NiVO₄ (Imma) by optPBE-vdW (remark: doubtful: the moment doesn't fit the electron count, so bands are partly filled on this k-mesh) → largest spin moment on one atom 0.702 μB
KFeO2 (I-42d) by PBEsol+U → largest spin moment on one atom 4.051 μB [experiment: KFeO2 (Pbca): ordered moment 3.91 μB (for Fe, neutron powder diffraction)]
BaIrPtS₅O (P1) by DFT (r2SCAN) → largest spin moment on one atom 0.310 μB
Fe₄NiAl₅ (110) surface (P4/mmm), t_film = 4.0 Å by hybrid DFT (HSE06) → largest spin moment on one atom 3.007 μB
InMnI₃, thin (110)-oriented layer, ~8 Å thick, indexed on the ordered crystal's axes, outermost I replaced by Br by TASK → largest spin moment on one atom 4.527 μB
Sc₇NiCl₁₂ (R3̄) by PBEsol0 → largest spin moment on one atom 0.659 μB
Mn₂HfWO₈ (010) surface (Cmmm), t_film = 10.5 Å by DFT (r2SCAN) (remark: not the ground state) → largest spin moment on one atom 3.478 μB
CrCl₂I (Cmcm) by optPBE-vdW (remark: not the ground state) → largest spin moment on one atom 2.919 μB